Calculated properties

BaB2S2O10 (space group P3_221, #154) / DFT (r2SCAN) / V/N: 13.3 Å³ per atom
CuZnVSe4 (space group I-4, #82) / r2SCAN+rVV10 / V/N: 22.6 Å³ per atom
Cr4O5(OH)3 (space group Cm) / r2SCAN+U / V/N: 8.2 Å³ per atom
K3ZnH5 (space group I4/mcm, #140) / DFT (PBE) / V/N: 17.9 Å³ per atom; vs observed: volume 17.83 Å³/atom (diffraction)